DFT results

According to PW91, cubic elpasolite Rb₂KVF₆ has a largest spin moment on one atom of 1.836 μB.
According to DFT-PBE, a nanosheet of TiGaCl₆ has a largest spin moment on one atom of 0.658 μB.
According to DFT-PBE, magnesium manganite (MgMn₂O₄) in Fddd, orthorhombic has a largest spin moment on one atom of 3.789 μB.
At the r2SCAN+D3(BJ)-ATM level, the (010) surface of LiLa2RuO6 in P21/c (11.6 Å film) (remark: not the ground state) shows a largest spin moment on one atom of 1.562 μB.
At the DFT (LDA) level, the L12 Fe₃Ge (111) surface (thickness t = 6.3 Å) shows a largest spin moment on one atom of 2.467 μB.
At the DFT-r2SCAN level, the MgGdGa (10-10) surface in P-62m, hexagonal (thickness t = 6.3 Å) shows a largest spin moment on one atom of 7.295 μB.
According to revTPSS, MnFeS2O8 in C2/m has a largest spin moment on one atom of 4.585 μB.
At the PBE+D4 level, a neutral As vacancy (site 6 of 7) in GaAl6As7 in Cm (42-atom cell) shows a largest spin moment on one atom of 0.313 μB.
At the PBE+U level, CrFeO3 in R-3 shows a largest spin moment on one atom of 4.197 μB.
According to DFT-PBE, Heusler Co₂FeSi has a largest spin moment on one atom of 2.736 μB. In experiments on it, the ordered moment is 2.6 μB (L2_1 full Heusler, for Fe, 300 K, XMCD at L2).
At the DFT-PBEsol level, the (001) surface of manganese ditelluride (MnTe₂) in Pa-3, cubic (thickness t = 6.3 Å) shows a largest spin moment on one atom of 3.083 μB.
According to DFT-PBE, AuCrS₂ in R-3m, rhombohedral has a largest spin moment on one atom of 2.871 μB.